Simulation summary

Compound	Space group	Case	Functional	Remark	Result	observed
BaHfAl4	F-43m	-	AM05	-	density of states within about 0.4 eV of the Fermi level 0.605 states/eV per atom	-
GST-124 (GeSb2Te4)	R3m	neutral antimony vacancy (site 2 of 2), 28-atom cell	rev-vdW-DF2	-	mean outward shift of the defect site's first shell of neighbours -0.056 Å; largest shift of a host atom 0.400 Å	-
L10 NiPt	P4/mmm	(110) surface, 5.7 Å film	WC	-	calculated band gap 0.0 eV	bulk Pt0.5Ni0.5 (alloy, disordered fcc, Fm-3m): band gap 0 eV (a metal, no gap)
Fe4B3(001) surface	C2/c	11.2 Å film	PET-OMat-S (machine-learned potential)	-	surface energy 3.4 J/m²	-
Hf2TiC3	I4/mmm	-	SevenNet-0 (machine-learned potential)	without LO-TO splitting	top optical phonon 668 cm⁻¹	-
Ga5AlN6	Cm	neutral antisite aluminum on the gallium sublattice (site 3 of 5), 24-atom cell, from the pure elements	PET-OMat-S+D3(BJ) (machine-learned potential)	-	defect formation energy -1.8 eV	-
palladium diselenide (PdSe2)	Pa-3	(001) surface, 6.2 Å film	PBEsol	doubtful	density of states within about 0.2 eV of the Fermi level 0.301 states/eV per atom	-
rock-salt calcium monoselenide(001) surface	Fm-3m	5.9 Å film	LDA	doubtful: it includes the strain energy of another functional's geometry	surface energy 0.5 J/m²	-
Mg2PCl	R3m	sulfur at the chlorine position, 1 in 7	PBE+D3	doubtful: it includes the strain energy of another functional's geometry	substitution energy 0.2 eV	-
ScGaN2	C2/m	-	PBE	-	energy of formation -0.9 eV per atom	-
ScNbSiGe	Pmc2_1	-	PBE	-	calculated band gap 0.0 eV	-
antifluorite Li2Se	Fm-3m	(111) surface, 17.2 Å film	PBEsol+D3	-	electron affinity 1.1 eV	-
KInS2(110) surface	I-42d	10.1 Å film	HSE06@PBE	-	ionization potential 6.1 eV	-
L12 NbCo3	-	neutral niobium vacancy, 32-atom cell, Co-rich	MACE-MPA-0 (machine-learned potential)	-	defect formation energy 2.8 eV	-
TaWS4	P-6m2	Cr substituting for Ta, under +1% of biaxial strain in the (0001) plane, 1 in 4	PET-OMat-S (machine-learned potential)	doubtful: it includes the strain energy of another functional's geometry	substitution energy 1.1 eV	-
rutile stannic oxide	-	nitrogen at the oxygen position, under +3% of biaxial strain in the (001) plane, 12.5% N	LDA	-	lattice constant a 4.872 Å; lattice constant c 3.160 Å; mean distance from the doped site to its 3 nearest neighbours 2.109 Å; change in volume per atom 0.930 %	-
WMoC2	Pmm2	-	PBE	-	density of states within about 0.4 eV of the Fermi level 0.190 states/eV per atom	-
In5PAs4	R3m	-	PBEsol	-	lowest optical phonon at the zone centre (negative if imaginary) 30.99 cm⁻¹	-
Ni3Al4(001) surface	C2/m	18.6 Å film	PBEsol	-	work function 4.8 eV	-
BaCu2As2	-	thin (101)-oriented layer, about 8 Å thick (on the ordered crystal's own axes)	optB88-vdW	-	density of states within about 0.2 eV of the Fermi level 0.464 states/eV per atom	-
NiAgIn3	P3m1	-	PBEsol	-	density of states within about 0.2 eV of the Fermi level 0.287 states/eV per atom	-
NiRu	P4/mmm	(101) surface, 17.0 Å film	AM05	-	density of states within about 0.2 eV of the Fermi level 1.497 states/eV per atom	-
EuGe2-type barium silicide	-	neutral native silicon interstitial, 54-atom cell, Si-rich	PET-OMat-S (machine-learned potential)	-	defect formation energy 2.4 eV	-
Si4Ge3C	P3m1	-	LDA	doubtful: the cell and its end members may not have kept one structure	energy of mixing from SiC and SiGe in the P63mc structure 331.8 meV/atom	-
TaWSe4	P-6m2	phosphorus at the selenium position (next to 3 W), 1 in 16	PBEsol	doubtful: it includes the strain energy of another functional's geometry	substitution energy 1.1 eV	-
CdAl(10-10) surface	R-3m	4.3 Å film	PBEsol	-	surface energy 0.8 J/m²	-
ZnCdRh4O8	F-43m	-	PBEsol	-	density 7.385 g/cm³; mean distance to the nearest neighbour 2.037 Å; lattice constant a 8.641 Å; mean distance from Zn to its 4 nearest neighbours 2.049 Å; mean distance from Cd to its 4 nearest neighbours 2.141 Å	-
Cd2AsBr	P3m1	-	PBEsol	-	volume 30 Å³ per atom	-
LaNi2Si	R-3m	-	LDA	-	volume 17 Å³ per atom	volume 17.63 Å³/atom (293 K, diffraction)
B3C6PN2	P1	sulfur at the nitrogen position (site 2 of 2), 1 in 8	PBE	doubtful: it includes the strain energy of another functional's geometry	substitution energy 4.3 eV	-
hexagonal titanium diboride(11-20) surface	-	10.6 Å film	PBEsol	-	surface energy 4.5 J/m²	-
cubic cadmium(II) selenide	F-43m	-	r2SCAN	-	volume 29 Å³ per atom	CdSe (P63mc): volume 28.05 Å³/atom (diffraction)